First-principles data

Compound; Space group; System; Theory; Remark; Result; experimental value
Nb6WAl; Pm-3; -; DFT-PBEsol; -; "lowest optical phonon at the zone centre (negative if imaginary) 116.8 cm⁻¹; electron-phonon coupling constant λ 0.579; electrons' mean free path at 300 K 2.973 nm"; -
Cr3Si-type PtTi3; -; -1% equibiaxial strain in (111); DFT-r2SCAN; -; volume 15.7 Å³ per atom; unstrained PtTi3 (Pm-3n): volume 15.91 Å³/atom (diffraction)
pyrite-type MgO2; -; -3% [001] uniaxial strain; DD-r²SCANH; -; theoretical smallest direct gap 9.082 eV; MgO2 (Pa-3): optical gap 4.41 eV (nanostructure, UV-Vis absorption)
Ag3Rb3Sb2; R-3m; -; DFT-PBEsol; -; "hole mass (harmonic mean over directions) 0.642 m_e; shear modulus (Hill average) 8.98 GPa; Young's modulus (Hill average) 23.42 GPa; elastic constant C11 33.48 GPa; elastic constant C12 11.92 GPa"; -
SrCu2O4; I41/a; -; DFT-PBEsol; -; "elastic constant C33 314.6 GPa; elastic constant C44 47.78 GPa; Poisson's ratio (Hill average) 0.332; longitudinal speed of sound in a polycrystal 5.680 km/s; transverse speed of sound in a polycrystal 2.851 km/s; elastic Debye temperature 417.4 K"; -
ZnInPS; R3m; -; DFT-r2SCAN; -; energy of formation -0.62 eV per atom; -
InPtY2; P4/mmm; -; BEEF-vdW; doubtful; mean Fermi velocity 3.700 10⁵ m/s; -
SnGeMnTe4; Cm; -; DFT-PBEsol; -; volume 27.4 Å³ per atom; -